## MgZr2O5 (Cmcm)
PBE+D2 results
calculated smallest direct gap: 4.493 eV

## Ba2BiTaO6 (Pmm2)
HSE06@PBE results
calculated smallest direct gap: 3.427 eV
observed: Ba2BiTaO6 (R-3): band gap 3.2 eV (film, 40 nm, optical absorption)

## SnCl2, sheet, on the lattice of PbCl2
HSE03 results
calculated smallest direct gap: 3.872 eV

## BiOBr (P4/nmm), using the BiOCl cell parameters
LDA results
calculated smallest direct gap: 2.394 eV
observed: unstrained BiOBr (P4/nmm): smallest direct gap 3.0 eV (293 K, optical absorption)

## ScBPAs (R3m)
BLYP results
calculated smallest direct gap: 0.893 eV

## KBr (Fm-3m), using the KCl cell parameters
PBE results
calculated smallest direct gap: 4.726 eV
observed: unstrained KBr (Fm-3m): band gap 7.6 eV

## otavite (CdCO3) (R-3c)
GW (G0W0 from PBE) results
calculated smallest direct gap: 5.524 eV

## WMoSe4, sheet, under an in-plane biaxial strain of +2%
HSE06@PBE results
calculated smallest direct gap: 1.705 eV

## SrHfTa2O8 (Cm), +1.5% biaxial strain in the (001) plane
PBEsol results
calculated smallest direct gap: 3.399 eV

## anti-CdCl2-type Cs2O (R-3m), under biaxial strain of -1.2% in the (0001) plane
PBEsol results
calculated smallest direct gap: 1.536 eV
observed: unstrained Cs2O (R-3m): smallest direct gap 2.2 eV (powder, 4.2 K, optical absorption)

## Ga5AlP3As3 (Pmm2), +2% uniaxial strain along [001]
HSE06@PBE results
calculated smallest direct gap: 2.034 eV

## h-BN-type MgO, +0.75% uniaxial deformation along [0001]
GW (G0W0 from PBE) results
calculated smallest direct gap: 5.410 eV
observed: unstrained MgO (magnesia, Fm-3m): band gap 7.8 eV

## cuprite (Cu2O), -0.75% uniaxial deformation along [001]
HSEsol results
calculated smallest direct gap: 1.886 eV
observed: unstrained Cu2O (Pn-3m): band gap 2.0 eV (bulk)

## CdZn2Te3 (C2221), +0.75% biaxial strain in the (100) plane
HSE06@PBE results
calculated smallest direct gap: 1.703 eV

## HfZr3O8 (P-4m2)
LDA results
calculated smallest direct gap: 4.051 eV

## HInO2 (Pmn2_1)
PBEsol results
calculated smallest direct gap: 1.972 eV
observed: optical gap 3.7 eV (at an unstated temperature, by diffuse reflectance, on a powder)

## Rb2Te (Fm-3m), using the K2Te cell parameters
PBE0@PBE results
calculated smallest direct gap: 3.912 eV

## Ge4SSe3 (Pm), +3.6% biaxial strain in the (001) plane, other dimensions held
HSE06@PBE results
calculated smallest direct gap: 1.558 eV

## Pb5Ge3O8 (Cm)
rev-vdW-DF2 results
calculated smallest direct gap: 0.789 eV

## cubic BAs
HSE06@PBE results
calculated smallest direct gap: 4.101 eV
observed: smallest direct gap 4.12 eV (298 K, ellipsometry)

## RbH8InN4 (P4/n)
PBE0@PBE results
calculated smallest direct gap: 4.776 eV

## In6WO12 (R-3), +0.5% uniaxial deformation along [1-100]
rev-vdW-DF2 results
calculated smallest direct gap: 2.125 eV

## Zn2SSe (P3m1), biaxially strained by +2.4% in the (0001) plane, cell otherwise fixed
HSE06@PBE results
calculated smallest direct gap: 2.413 eV

## SnPtS4, sheet, under an in-plane biaxial strain of +1.2%
PBEsol results
calculated smallest direct gap: 1.741 eV

## tetragonal HfO2
GW (G0W0 from PBE) results
calculated smallest direct gap: 6.245 eV
observed: HfO2 (monoclinic, P21/c): smallest direct gap 5.61 eV (powder, 300 K, diffuse reflectance)

## ZnTiI6 (R-3)
PBEsol0 results
calculated smallest direct gap: 1.889 eV

## Cs2GeCl3I3 (R3m), ε = +1.5% along [0001], all other strain components zero
HSE06 results
calculated smallest direct gap: 1.113 eV

## delafossite CuInO2 (R-3m), under biaxial strain of +0.75% in the (0001) plane
PBE0 results
calculated smallest direct gap: 3.123 eV

## Au2In2SSe3 (C2)
LDA results
calculated smallest direct gap: 0.696 eV

## InGaO3 II
HSE06 results
calculated smallest direct gap: 3.463 eV
observed: InGaO3 (β-Ga2O3 type, C2/m): band gap 3.3 eV (approximate)

## TiSiC2 (P6_3mc), under biaxial strain of +3% in the (0001) plane
GW (G0W0 from PBEsol) results
calculated smallest direct gap: 1.843 eV

## MgSnO2 (P4mm)
rev-vdW-DF2 results
calculated smallest direct gap: 1.936 eV